Calculated properties

DFT (LDA) predicts that an isolated sheet of Mo3WS4Se4 has a lattice constant a of 6.374 Å, a mean distance to the nearest neighbour of 2.424 Å and a height between the outermost atoms of 3.222 Å.
rigid-ion Morse (force field) gives BaSrZrTiO6 [Pmm2] (+0.75% uniaxial strain along [001]) (remark: doubtful) an energy relative to the unstrained cell of 0.628 meV/atom and a uniaxial stress, positive in tension of 1.957 GPa.
PW91 gives TaMoS4 [P-6m2] a density of states within about 0.2 eV of the Fermi level of 0.387 states/eV per atom.
MACE-MPA-0 (machine-learned potential) gives Nb2O5 [Pbam] an energy relative to the Pmm2 structure of 20.21 meV/atom.
DFT-PBEsol predicts that CoAgSn2 [Pmn21] (on the lattice of CoAgGe2) has a density of states within about 0.2 eV of the Fermi level of 0.329 states/eV per atom.
optB88-vdW gives TaNbCN [Cm] a calculated band gap of 0.00 eV.
MACE-MPA-0 (machine-learned potential) predicts that orthorhombic CoZrSi2 [Pmn2_1, orthorhombic] (remark: without LO-TO splitting) has a highest zone-center phonon frequency of 369 cm⁻¹.
DFT-PBEsol gives rhombohedral FeMg3S8 [R-3, rhombohedral] (-4.5% biaxial strain in the (11-20) plane, other dimensions held) a mean distance to the nearest neighbour of 2.185 Å, a shortest distance from Fe to its first shell of neighbours of 2.211 Å and a longest distance from Fe to its first shell of neighbours of 2.250 Å.
LAK predicts that monoclinic Hf2Ti2NbN5 [Cm, monoclinic] (remark: doubtful: it includes the strain energy of another functional's geometry) has a formation energy of -1.66 eV per atom.
PBE+U gives Mn3AlB6O15 [R3] a lattice constant a of 12.47 Å and a lattice constant c of 6.484 Å.
DFT-PBEsol predicts that tetragonal tungsten digermanide [I4/mmm, tetragonal] (+3% shear strain between [100] and [001]) has a density of states within about 0.2 eV of the Fermi level of 0.281 states/eV per atom, a mean Fermi velocity of 4.748 10⁵ m/s, an energy relative to the unstrained cell of 6.281 meV/atom and a shear stress of 4.585 GPa.
DFT-PBEsol predicts that orthorhombic Mn3PtZn4 [Cmmm, orthorhombic] (no spin) has a lattice constant a of 7.773 Å, a lattice constant b of 7.207 Å, a lattice constant c of 3.573 Å, a density of 10.31 g/cm³ and a mean distance to the nearest neighbour of 2.456 Å.
PBE+U predicts that rhombohedral LiFe2Co3O8 [R3m, rhombohedral] has a volume of 9.8 Å³ per atom.
DFT-PBE predicts that MgZrN2 [R-3m] (remark: without LO-TO splitting) has a highest zone-center phonon frequency of 616 cm⁻¹.
DFT-PBE predicts that arsenopyrite (iron arsenic sulfide) (remark: doubtful) has a lowest optical phonon at the zone centre (negative if imaginary) of 138.8 cm⁻¹, a mean electronic relative permittivity of 24.80 and a long-wavelength refractive index (mean over directions) of 4.980.
DFT-PBEsol predicts that rhombohedral Si7Ge3Sn4 [R3m, rhombohedral] (at 1.5 GPa) has a volume of 23.8 Å³ per atom.
DFT-PBEsol predicts that Pb5CdTe6 [C2/m] (remark: doubtful: the gap is so narrow that the bands may be inverted) has a mean electron effective mass of 0.17 electron masses.
DFT-HSE06 predicts that trigonal ordered MoSe1.5Te0.5 [P3m1, trigonal] (-1% biaxial strain in the (0001) plane) has a calculated smallest direct gap of 1.704 eV. As measured, MoSe1.5Te0.5 (alloy, P63/mmc) has an optical gap of 1.42 eV (1 layer, photoluminescence peak).
DFT (LDA) predicts that monoclinic PbFe2O4 [Cc, monoclinic] (+0.75% shear strain between [010] and [001]) has a largest spin moment on one atom of 3.695 μB.
MACE-MPA-0 (machine-learned potential) gives cubic VGe3 [Pm-3n, cubic] (+1.6% uniaxial strain along [111]) an energy relative to the unstrained cell of 1.103 meV/atom and a uniaxial stress, positive in tension of 1.510 GPa.
DFT-PBE predicts that cubic MgZrAgTl [F-43m, cubic] has a density of states at the Fermi level of 0.429 states/eV per atom, a mean Fermi velocity of 4.118 10⁵ m/s, a shear modulus (Hill average) of 28.56 GPa, a Young's modulus (Hill average) of 76.30 GPa, an elastic constant C11 of 101.0 GPa and an elastic constant C12 of 65.83 GPa.
DFT-PBEsol predicts that W3Mo2 [Fmmm] has a lattice constant a of 3.145 Å, a lattice constant b of 4.452 Å, a lattice constant c of 22.25 Å, a density of 15.85 g/cm³ and a mean distance to the nearest neighbour of 2.718 Å.
DFT-PBE predicts that tetragonal Be12Cr [I4/mmm, tetragonal] has a density of states within about 0.4 eV of the Fermi level of 0.198 states/eV per atom, a spin polarisation near the Fermi level of -7.41 % and a largest spin moment on one atom of 1.796 μB.
vdW-DF-cx predicts that orthorhombic FeCoMnNi [Pmmm, orthorhombic] (remark: not the ground state) has a density of states within about 0.2 eV of the Fermi level of 1.442 states/eV per atom, a mean Fermi velocity of 2.473 10⁵ m/s, a spin polarisation near the Fermi level of 37.74 % and a largest spin moment on one atom of 1.619 μB.